PBE predicts that ordered CaMg0.5Zn1.5O3 (No. 146) (-2% biaxial strain in the (0001) plane) has a strain perpendicular to the (0001) plane of 1.941 %.

LDA gives hcp Mg (P63/mmc) a DOS within ~0.2 eV of EF of 0.381 states/eV per atom and a mean Fermi velocity ⟨vF⟩ of 10.15 10⁵ m/s.

PBE+D3(BJ) predicts that a 2D sheet of GaTe has an enthalpy of formation of -0.2 eV per atom.

PBEsol predicts that A15 Nb3Sn (Pm-3n) (at 3 GPa) has a cell volume per atom of 18 Å^3/atom. In the lab, Nb3Sn (Pm-3n) at ambient pressure shows a volume of 18.33 Å³/atom (diffraction).

r2SCAN predicts that BaMnSb2 (I4/mmm) (at 8 GPa) has a largest atomic spin magnetic moment of 3.995 μB. In experiments on BaMnSb2 (I4/mmm), the ordered moment is 3.95 μB (for Mn, at 4 K, by neutron diffraction, on a single crystal).

PBE gives Mn2PdZn (No. 123) (+1% biaxial strain in the (001) plane) an a-axis lattice constant of 3.196 Å, a c-axis length of 5.728 Å, a volumetric mass density of 7.995 g/cc, a mean nearest-neighbour distance of 2.669 Å, a distance from manganese to the closest atom in its first coordination shell of 2.663 Å and a longest Mn bond length in the first coordination shell of 3.196 Å.

PBE predicts that AlNbO4 (No. 44) (+2% biaxial strain in the (001) plane) (remark: doubtful) has a me* of 1.55 m₀.

SevenNet-l3i5 (machine-learned potential) gives Cr2Ga (No. 139) (on the lattice of Cr2Al) (remark: without LO-TO splitting) a highest optical phonon frequency at Γ of 311 cm⁻¹.

revPBE gives CdCrSe2 (No. 160) a DOS within ~0.2 eV of EF of 0.524 states/eV per atom, a mean Fermi velocity ⟨vF⟩ of 2.958 10⁵ m/s, a spin polarisation near the Fermi level of 100 % and a largest atomic spin magnetic moment of 3.381 μB.

PBE predicts that ordered W0.5Mo0.5 (No. 65) has a cell volume per atom of 16 Å^3/atom.

PBEsol gives 4H-GeC a lowest optical-branch frequency at the BZ center (negative for an imaginary mode) of 114.6 cm⁻¹, an average high-frequency dielectric constant of 8.015, a zero-frequency electronic refractive index (directional average) of 2.831 and an optical birefringence (extraordinary minus ordinary) of 0.043.

PBEsol gives WC-type TaN (+0.5% biaxial strain in the (0001) plane) a cell volume per atom of 11 Å^3/atom. Experimentally, unstrained TaN (P-6m2) has a volume of 10.78 Å³/atom (diffraction).

GFN1-xTB (tight binding) predicts that CuPt-ordered InP0.5As0.5 has a Hill-averaged shear modulus GH of 19.53 GPa, a Young's modulus (Voigt–Reuss–Hill average) of 52.87 GPa, a C11 of 90.47 GPa, a C12 of 47.48 GPa, a C13 of 42.39 GPa and a C33 of 95.67 GPa.

SevenNet-0 (machine-learned potential) predicts that a 2D sheet of MoReS4 has an enthalpy of formation of -0.7 eV per atom.

PET-MAD-S 1.6 (machine-learned potential) gives Cd2STe (P3m1) (P3m1 order with 25% unlike pairs) a cell volume per atom of 30 Å^3/atom.

rVV10 gives ordered Ge0.5Si0.5P (No. 156) an a-axis lattice constant of 3.623 Å, a c-axis length of 8.340 Å, a volumetric mass density of 2.849 g/cc and a mean nearest-neighbour distance of 2.323 Å.

PBEsol gives ordered Sc0.75Ga0.25N (No. 166) (on the lattice of Sc3InN4) a calculated band gap of 0.5 eV.

optB86b-vdW gives ordered AlP0.5As0.5 (No. 115) (+2.4% biaxial strain in the (001) plane) a cell volume per atom of 22 Å^3/atom.

PBEsol predicts that ordered Si1.5Sn0.25Ge0.25C (No. 1) (remark: doubtful: it relaxed to a cell whose proportions differ from the given one's by over 8%) has a DOS within ~0.4 eV of EF of 0.202 states/eV per atom.

LDA predicts that GaAl5P6 (No. 8) (+2% biaxial strain in the (100) plane) has a reciprocal of the direction-averaged inverse hole effective mass of 0.307 m₀.

PBE gives Au2SiP2 (No. 63) (at 3 GPa) a DOS within ~0.2 eV of EF of 0.332 states/eV per atom.

MEAM (force field) predicts that MnFe3 (No. 12) (+1.5% uniaxial strain along [100]) has a cell volume per atom of 12 Å^3/atom.

PBEsol predicts that Zr4Al3C6 (No. 194) has a DOS within ~0.4 eV of EF of 0.097 states/eV per atom.

PBE predicts that Rb2PtF6 (No. 164) has a calculated band gap of 2.6 eV.

PBEsol predicts that Sr3ZrHf2O9 (P4/mmm) has a cell volume per atom of 14 Å^3/atom.

TPSS gives CsPbCl2I (No. 47) a calculated band gap of 2.9 eV.

HSE06+D3(BJ) predicts that NaBiS2 (No. 166) has a calculated band gap of 2.1 eV. Experimentally, NaBiS2 (alloy, Fm-3m) has a band gap of 1.4 eV (nanostructure, optical absorption).

SevenNet-l3i5 (machine-learned potential) gives PdPt5 (No. 187) a C44 of 47.49 GPa.

PBEsol gives Heusler CrFe2Al (remark: doubtful) a cell volume per atom of 11 Å^3/atom.

r2SCAN gives a 2D sheet of NbS2 a work function φ of 5.4 eV.

r2SCAN gives ordered Ga0.5Al0.5P0.25As0.75 (No. 8) a reciprocal of the direction-averaged inverse hole effective mass of 0.201 m₀.

PBEsol gives Mn3Ni3AsP2 (No. 174) (+1.2% biaxial strain in the (0001) plane) an a-axis lattice constant of 5.954 Å, a c-axis length of 3.380 Å, a volumetric mass density of 7.644 g/cc, a mean nearest-neighbour distance of 2.290 Å, a distance from arsenic to the closest atom in its first coordination shell of 2.280 Å and a longest As bond length in the first coordination shell of 2.280 Å.